{"compound": "B11 TiCu", "observed": "formation enthalpy -19.2 kJ/mol (powder, high-temperature calorimetry)", "method": "GGA-PBEsol", "heat of formation [eV/atom]": -0.14}
{"compound": "Ti3Cu2Al", "space_group": "Pmmn", "method": "PET-OMat-S (machine-learned potential)", "heat of formation [eV/atom]": -0.20}